LaPd₂As₂ [I4/mmm] | revPBE+D3 | length of lattice vector a 4.235 angstrom | c-axis lattice parameter 10.427 angstrom
Rb₄Ge(P₂Se₆)₂ [Pca2₁], based on the r²SCAN-rVV10 crystal structure | G0W0 and the Bethe-Salpeter equation, for the lowest exciton, which may be dark or indirect | theoretical Eg^opt 2.31 eV; vs experiment: Rb4Ge(P2Se6)2 (orthorhombic): band gap 2.0 eV
karrooite (MgTi₂O₅), single point on the r2SCAN geometry | r2SCAN0 | theoretical minimum direct band gap 5.61 eV; vs experiment: band gap 3.6 eV (298 K)
cubic perovskite TlMnCl₃ | PBE+U | orientation-averaged shear modulus G 15.3 GPa | Young's modulus of a randomly oriented polycrystal 39.7 GPa | isotropic Poisson's ratio 0.296 | elastic stiffness c11 55.8 GPa | elastic stiffness c12 20.7 GPa | elastic stiffness c13 20.7 GPa
chalcopyrite CuGaS₂ | HSEsol | maximum phonon frequency at Γ with the non-analytical term correction 406 cm⁻¹
A15 V3Sn [Pm-3n] | LDA | length of lattice vector a 4.852 angstrom; vs experiment: a = 4.94 Å (cubic)
LaNiO2 [P4/mmm] | revPBE | incompressibility 137 GPa
PtHg [P4/mmm] | BLYP | length of lattice vector a 3.105 angstrom | c-axis lattice parameter 4.042 angstrom; vs experiment: a = 2.971, c = 3.825 Å (diffraction)
L21 Ni₂MnGa | PBEsol | magnetic moment per atom 1.0 μ_B/atom; vs experiment: saturation moment per atom 1.04 μB (L21, spontaneous magnetisation at 4.2 or 5 K)
gamma-CuBr [F4̄3m] | r2SCAN+D4 | ε(0) 7; vs experiment: static permittivity 8 (zincblende, at 3 MHz)
1T-TiTe2 [P-3m1] | r2SCAN+D3 | length of lattice vector a 3.771 angstrom | c-axis lattice parameter 6.586 angstrom; vs experiment: a = 3.778 Å (CdI2 type)
Ca2MgSi2O7 [P-421m] | LDA | ε(0) 11; vs experiment: static permittivity 7.97 (along c, two-terminal capacitance at 1 MHz)
Li2PbGeS4 [I-42m], on the r2SCAN structure | HSE06 with spin-orbit coupling | theoretical VBM–CBM gap 2.1 eV; vs experiment: band gap 2.41 eV
CsCl-type TlBr [Pm-3m] | r2SCAN | longitudinal elastic wave velocity 2.28 km s⁻¹; vs experiment: longitudinal speed of sound 2.142 km/s (CsCl type, single crystal, 298 K, Hill average of single-crystal constants, ultrasonic pulse)
α-Li2IrO3 [C2/m] | vdW-DF2 | magnetic moment per atom 0.0 μ_B/atom
rock-salt EuS [Fm3̄m], based on the r²SCAN-rVV10 crystal structure | HISS | theoretical VBM–CBM gap 0.8 eV; vs experiment: band gap 1.65 eV (rocksalt, 298 K)
HoPO4 [I41/amd] | optB88-vdW | V/N 12 A^3/atom; vs experiment: volume 11.86 Å³/atom (diffraction)
rock-salt ZrN | PET-OMATPES (a learned potential that was trained on r2SCAN), at its own relaxed structure and not DFT's | ΔEf -1.9 eV per atom; vs experiment: formation enthalpy -1.908 eV/atom (cubic, 298 K)
Cu₂MnAl Heusler alloy | r2SCAN | Mn spin magnetic moment ms 3.73 μB; vs experiment: ordered moment 4 μB (Heusler, for Mn)
zircon-type ScPO₄ [I4₁/amd] | r2SCAN0 | V/N 10 A^3/atom; vs experiment: volume 10.50 Å³/atom (diffraction)
Y₃Sc₂Al₃O₁₂ garnet, single point on the r2SCAN geometry | G₀W₀@r2SCAN, plus r2SCAN's shift by spin-orbit coupling | theoretical VBM–CBM gap 7.0 eV; vs experiment: band gap 6.0 eV (garnet, 298 K)
Hf2SnC MAX phase [P63/mmc] | PET-OMAD, Reuss's bound at 300 K, on a structure that the potential relaxed and DFT didn't | incompressibility 129 GPa; vs experiment: bulk modulus 169 GPa (MAX phase)
Cs3Cu2I5 [Pnma] | r2SCAN+D3 | V/N 42 A^3/atom; vs experiment: volume 42.57 Å³/atom (diffraction)
body-centered cubic Li | LAK | length of lattice vector a 3.471 angstrom; vs experiment: a = 3.491 Å (bcc, 0 K)
cubic Lu₂O₃ | PBE0 | theoretical VBM–CBM gap 6.0 eV; vs experiment: band gap 5.5 eV (optical edge)
NdAlGe [I4₁md] | r2SCAN | longitudinal elastic wave velocity 5.14 km s⁻¹ | transverse acoustic velocity 3.10 km s⁻¹ | Debye characteristic temperature 361 K
FeV₂O₄ [Fd3̄m] | r2SCANh | theoretical minimum direct band gap 1.32 eV
CsLaP₄O₁₂ [P2₁] | RPBE | length of lattice vector a 7.415 angstrom | b-axis lattice constant 9.545 angstrom | c-axis lattice parameter 9.104 angstrom | unit cell parameter beta 99.69 degrees
rhombohedral Cs₄PbBr₆ | r2SCAN (remark: the highest of several in any direction) | longitudinal-optical (LO) phonon frequency at the Brillouin zone center 126 cm⁻¹
mullite-type Bi₂Fe₄O₉, lattice parameters and atomic positions from r2SCAN+U | B3LYP | theoretical VBM–CBM gap 3.5 eV; vs experiment: band gap 2.1 eV (approximate value)
Ag₂In₂GeSe₆ [Cc] | PBEsol | length of lattice vector a 12.650 angstrom | b-axis lattice constant 7.500 angstrom | c-axis lattice parameter 12.609 angstrom | unit cell parameter beta 109.97 degrees; vs experiment: a = 12.692, b = 7.492, c = 12.644 Å (on the paper's own axes)
orthorhombic I | r2SCAN | theoretical VBM–CBM gap 1.2 eV; vs experiment: band gap 1.3 eV